Simulation summary

Formula  Symmetry  Case  Method  Result  measured
titanium mononitride  -  -  r2SCAN  formation energy -1.96 eV/atom  formation enthalpy = -338 kJ/mol (cubic, 298 K)
MnSiF6  P4/mmm  -  LDA  magnetic moment 0.58 μB/atom  -
anhydrous lithium hydroxide  P4/nmm  uniaxial strain ∥ [100]: -0.75%  MACE-MPA-0+D3(BJ) (machine-learned potential)  volume 8.9 Å³/atom  unstrained LiOH (P4/nmm): volume = 9.08 Å³/atom (diffraction)
SnSi4C5  I-4m2  +1.8% shear strain between [100] and [001]  PBE  lowest optical phonon at the zone centre (negative if imaginary) 139.0 cm⁻¹  -
rutile SnO2  P42/mnm  -  LDA  volume 11.7 Å³/atom  volume = 11.91 Å³/atom (diffraction)
Ge3C  P3m1  -  LAK  density of states within about 0.2 eV of the Fermi level 0.061 states/eV per atom  -
zinc-blende SiGe  F-43m  -  LDA  volume 20.8 Å³/atom  -
CsRbSn2Cl6  P4/mmm  -  PW91  hole mass (harmonic mean over directions) 0.069 m_e  -
CoNiSi4  R-3m  +2% biaxial strain in (0001), no Poisson relaxation  LDA (VWN)  density of states within about 0.2 eV of the Fermi level 0.204 states/eV per atom  -
Ba3ZrTi2O9  Amm2  uniaxial strain ∥ [100]: -1%  PET-MAD-S 1.6 (machine-learned potential)  volume 13.5 Å³/atom  -
MgSn2O5  Cmcm  5 GPa  WC  calculated smallest direct gap 2.117 eV  -
HfSSe  -  sheet, +0.8% uniaxial strain along the shortest lattice vector  LDA  calculated smallest direct gap 0.697 eV  -